First-principles data

Task: estimate the DFT (PBEsol) result for Ba3Hf2O9Zr (space group P4/mmm).
Answer: lowest ω_opt(Γ) (< 0 if imaginary) 65.17 cm^-1

Q: What does DFT (PBE) give for Cu2La (space group P6/mmm) (at 2 GPa)?
A: The density of states within about 0.2 eV of the Fermi energy is 0.641 states/eV per atom and the mean Fermi speed is 5.202 10⁵ m/s.

Task: estimate the DFT (PBE) result for HfO6SnSr2 (space group I4/m).
Answer: εs 26.1

Q: What does DFT (PBE) give for Ga3Al3As5Sb (space group Cm)?
A: The hole conductivity effective mass (directional harmonic mean) is 0.120 m_0.

Q: What does DFT (r2SCAN) give for N2NbTi (space group P-6m2) (at 4 GPa)?
A: The a-axis lattice constant is 2.939 Å, the lattice parameter c is 5.329 Å, the density ρ is 7.031 g/cm3, the nearest-neighbor distance averaged over all atoms is 2.149 Å and the average of the 6 shortest interatomic distances from the Nb site is 2.175 Å.

Q: What does PW91 give for CoNi6Pt (space group P4/mmm)?
A: The magnetization M is 0.72 μB per atom.

Task: estimate the MACE-MPA-0 (machine-learned potential) result for CdMg6O8Zn (space group C2/m).
Answer: lowest ω_opt(Γ) (< 0 if imaginary) 90.52 cm^-1

Task: estimate the DFT (PBEsol) result for In2S4Zn (space group Ama2).
Answer: volume per atom 23.4 A^3/atom
When In2S4Zn (R3m) is measured, the volume is 22.65 Å³/atom (diffraction).

Q: What does r²SCAN+D3(BJ) give for Ga (space group Cmce) (-4.5% biaxial strain in the (001) plane)?
A: The volume per atom is 18.1 A^3/atom.
Experimentally, unstrained Ga (Cmce) has a volume of 19.47 Å³/atom (diffraction).

Task: estimate the DFT (PBEsol) result for CuO6Sr2Te (space group I4/mmm) (on the lattice of Ba2CuTeO6) (remark: doubtful: the run may have ended in a false, metastable or unconverged electronic or spin state).
Answer: density of states within about 0.2 eV of the Fermi energy 0.358 states/eV per atom and maximum site-projected spin moment 0.000 μB
In experiments on unstrained CuO6Sr2Te (I4/m), the ordered moment is 0.69 μB (for Cu, at 1.5 K, by neutron diffraction).

Task: estimate the PET-OMat-S (machine-learned potential) result for Co3Pd3Pt2 (space group P4mm).
Answer: Hill shear modulus 75.71 GPa, E_VRH 198.0 GPa, stiffness matrix element C11 235.0 GPa, stiffness matrix element C12 145.7 GPa, stiffness matrix element C13 135.0 GPa and stiffness matrix element C33 241.3 GPa

Task: estimate the HSE06@PBE result for O2Sn (space group P3_121).
Answer: calculated Eg (direct) 3.044 eV
When O2Sn (rutile, P42/mnm) is measured, the band gap is 3.7 eV (0 K).